## MoWTe4 in C2/m
rev-vdW-DF2 results
lattice parameter a: 28.82 angstrom
unit-cell parameter b: 3.536 angstrom
c lattice constant: 6.125 angstrom
mass per unit volume: 8.606 g/cm^3
mean nearest-neighbor separation: 2.733 angstrom
β (conventional cell): 102.3 °

## HfSnO4 in P-3m1, Cl substituting for O (next to 3 Sn), 1 in 16
PBE+D3(BJ) results
lattice parameter a: 3.268 angstrom
c lattice constant: 9.850 angstrom
average nearest-neighbor distance at the 3-coordinate dopant site: 2.684 angstrom
change in average atomic volume: 10.04 %

## monoclinic Sn3Ge4SeTe6 in Cm, Ga dopant on a Ge site (site 1 of 4), 1 in 12
r2SCAN results
lattice parameter a: 7.854 angstrom
unit-cell parameter b: 4.251 angstrom
c lattice constant: 24.92 angstrom
average nearest-neighbor distance at the 6-coordinate dopant site: 3.073 angstrom
change in average atomic volume: -0.319 %

## paraelectric antimony sulfide iodide
r²SCAN+D3(BJ) results
lattice parameter a: 8.641 angstrom
unit-cell parameter b: 4.081 angstrom
c lattice constant: 10.25 angstrom
expt.: a = 8.533, b = 4.104, c = 10.142 Å (powder, 300 K, synchrotron XRD, on the paper's own axes)

## cubic CaPt3O4 in Pm-3n
PBE results
lattice parameter a: 5.855 angstrom
mass per unit volume: 11.40 g/cm^3
mean nearest-neighbor separation: 2.128 angstrom
average distance d_avg from Ca to the 8 nearest atoms: 2.535 angstrom

## Al6As2PSb3 in P31m, Se substituting for Sb, 5.56% Se
PBEsol results
lattice parameter a: 7.189 angstrom
c lattice constant: 6.796 angstrom
average nearest-neighbor distance at the 4-coordinate dopant site: 2.568 angstrom
change in average atomic volume: -0.252 %

## tetragonal ScGaAl2N4 in P-42m, Ge dopant on an Al site, 1 in 8
PBEsol results
lattice parameter a: 4.516 angstrom
c lattice constant: 4.585 angstrom
average nearest-neighbor distance at the 4-coordinate dopant site: 1.899 angstrom
change in average atomic volume: 0.679 %

## monoclinic Ge5Si7 in Cm
PBEsol results
lattice parameter a: 12.98 angstrom
unit-cell parameter b: 3.923 angstrom
c lattice constant: 11.06 angstrom

## trigonal ordered Sn0.5Ge0.5 in P-3m1
LDA results
lattice parameter a: 3.863 angstrom
c lattice constant: 7.074 angstrom

## tetragonal NiCuAl2 in P4/mmm, Pt dopant on a Ni site, 25% Pt
PBEsol results
lattice parameter a: 2.927 angstrom
c lattice constant: 5.896 angstrom
average nearest-neighbor distance at the 8-coordinate dopant site: 2.573 angstrom
change in average atomic volume: 2.888 %

## SrBiS2F, As dopant on a S site (4-fold site) in a sheet, 25% As
PBEsol results
lattice parameter a: 3.967 angstrom
thickness d from the bottommost to the topmost atom: 11.56 angstrom
average nearest-neighbor distance at the 4-coordinate dopant site: 2.935 angstrom
ΔA_atom/A_atom: -1.300 %

## Ti8C5 in R-3m
r2SCAN results
lattice parameter a: 6.121 angstrom
c lattice constant: 14.85 angstrom
expt.: a = 6.115, c = 14.9 Å (trigonal ordered)